Crystal; Space group; Case; Functional; Remark; Result; observed
theta-tantalum nitride; P-6m2, #187; -; r²SCAN; -; "cell length a 2.936 Å; cell parameter along the c axis 2.885 Å"; a = 2.94, c = 2.89 Å (single crystal, single-crystal XRD)
Cd2Te3Zn (100) surface; C2, #5; 20.2 Å film; r2SCAN+D4; -; electron affinity χ 3.84 eV; -
Ga3In5P8; R3m, #160; Al incorporated on the Ga sublattice (Al_{Ga}) (site 1 of 3), 16.7% Al; CAM-B3LYP; doubtful: differences from other cells or methods may come from unequal k-meshes, smearings or other settings; "calculated width of the largest electronic gap close to E_F 4.054 eV; calculated E_LUMO − E_HOMO 4.054 eV"; -
CaH4O4P2; C2/c, #15; neutral vacancy on the P sublattice (V_{P}), 44-atom cell, from the pure elements; SevenNet-l3i5+D3(BJ) (machine-learned potential); -; E_form 1.87 eV; -
K2LiSb; Cmcm, #63; neutral interstitial Li (Li_{i}), 32-atom cell; RS-DDH; -; maximum atom-resolved spin moment 0.013 μ_B; -
cesium calcium iodide; Cmcm, #63; Br incorporated on the I sublattice (Br_{I}) (5-fold site), 1 in 18; GGA-PBEsol; -; substitution energy -0.45 eV; -
MoNb2Te6; C2/m, #12; freestanding sheet, 1 layer; rev-vdW-DF2; -; work function φ 4.99 eV; -
Hg3SSe2 (100) surface; Cmc2_1, #36; 12.8 Å film; HSE; -; electron affinity χ 4.78 eV; -